Crystal & Symmetry & System & Functional & Remark & Result & observed \\
\hline
PbCd2ZnSe4 & Pm & -1.2% biaxial strain in the (001) plane & HSE06 & - & calculated smallest valence-to-conduction band gap at the same k-point 2.018 eV; strain energy E$_s$ 1.314 meV per atom; average in-plane stress (σ$_{xx}$ + σ$_{yy}$)/2 (tensile > 0) -0.619 GPa & - \\
rhombohedral MgPb$_3$SeTe$_3$ & R3m & - & r2SCAN & - & m$_e$* 0.43 m_0 & - \\
rhombohedral CuGaS$_2$ & R$\bar{3}$m & - & r2SCAN & - & average volume per atom 19.2 A^3/atom & CuGaS2 (I-42d): volume 18.75 Å³/atom (diffraction) \\
KBrF2 & P63/mmc & - & PBEsol & - & directionally averaged hole effective mass (harmonic mean) 2.150 m_0; elastic stiffness coefficient c$_{11}$ 24.36 GPa; elastic stiffness coefficient c$_{12}$ 12.43 GPa; elastic stiffness coefficient c$_{13}$ 15.86 GPa; elastic stiffness coefficient c$_{33}$ 33.57 GPa & - \\
TiNbMoZn & P4mm & - & HSE06 & - & formation energy -0.14 eV/atom & - \\
rhombohedral Ba$_2$BN$_2$I & R$\bar{3}$m & - & SG4 & doubtful & directionally averaged hole effective mass (harmonic mean) 1.927 m_0 & - \\
triclinic RbICl & P$\bar{1}$ & - & SCAN0 & - & calculated E$_g$ 3.87 eV & - \\
orthorhombic In$_2$Ga$_2$AsSb$_3$ & Pmm2 & -2% (100) biaxial strain & SG4 & - & strain energy E$_s$ 6.667 meV per atom; average in-plane stress (σ$_{xx}$ + σ$_{yy}$)/2 (tensile > 0) -1.801 GPa & - \\
BaSrY4O8 & F-43m & - & LDA & - & mixing enthalpy with respect to Fd$\bar{3}$m BaY$_2$O$_4$ and Fd$\bar{3}$m SrY$_2$O$_4$ 3.287 meV per atom & - \\
rhombohedral NiO & R$\bar{3}$m & - & LDA & - & average volume per atom 8.4 A^3/atom & NiO (Fm-3m): volume 9.12 Å³/atom (diffraction) \\
trigonal Se & P3121 & -3% biaxial strain in the (0001) plane & rev-vdW-DF2 & - & average volume per atom 24.3 A^3/atom & unstrained Se (P3121): volume 27.26 Å³/atom (diffraction) \\
tetragonal SrSO$_4$ & I4$_1$/amd & in the CaSO$_4$ lattice & HSE06+BSE & - & E$_b$ (lowest direct exciton) 1.174 eV; refractive index n at 589 nm with electron-hole interaction 1.725 & unstrained SrSO4 (celestine): refractive index 1.624 (at 589 nm, orthorhombic) \\